DFT (PBEsol) run on tantalum molybdenum nitride TaMoN₂ (#44) finished: D(E) averaged from about 0.2 eV below to about 0.2 eV above E_F = 0.339 states/eV per atom, average Fermi velocity = 5.088 10⁵ m/s, Hill-averaged shear modulus G_H = 224.0 GPa, isotropic Young's modulus in the Voigt–Reuss–Hill (VRH) scheme = 558.6 GPa, direction-averaged Drude plasma frequency = 4.912 eV, orientation-averaged ρλ product = 10.89 10⁻¹⁶ Ω m²
revPBE run on delta′-NbN, at 4 GPa finished: D(E) averaged from about 0.2 eV below to about 0.2 eV above E_F = 0.206 states/eV per atom, average Fermi velocity = 4.458 10⁵ m/s
r2SCAN meta-GGA run on AlB2-type MgB₂, at 20 GPa finished: D(E) averaged from about 0.2 eV below to about 0.2 eV above E_F = 0.206 states/eV per atom, average Fermi velocity = 9.069 10⁵ m/s, direction-averaged Drude plasma frequency = 7.570 eV, ab-plane unscreened plasma frequency = 7.621 eV, unscreened plasma frequency along c = 7.466 eV, orientation-averaged ρλ product = 8.460 10⁻¹⁶ Ω m² [measured: MgB2 (P6/mmm): plasma energy 6.3 eV (roughly, along c, from the spectral weight below 1.7 eV, at room temperature, by ellipsometry and reflectivity, on a single crystal); MgB2 (P6/mmm) at ambient pressure: plasma energy 6.3 eV (in the basal plane, 295 K, ellipsometry and reflectivity)]
DFT (PBEsol) run on Hf-Al compound HfAl₃ (#221), at the lattice parameters of HfIr₃ finished: D(E) averaged from about 0.2 eV below to about 0.2 eV above E_F = 0.391 states/eV per atom, average Fermi velocity = 8.537 10⁵ m/s, direction-averaged Drude plasma frequency = 7.524 eV, orientation-averaged ρλ product = 8.333 10⁻¹⁶ Ω m²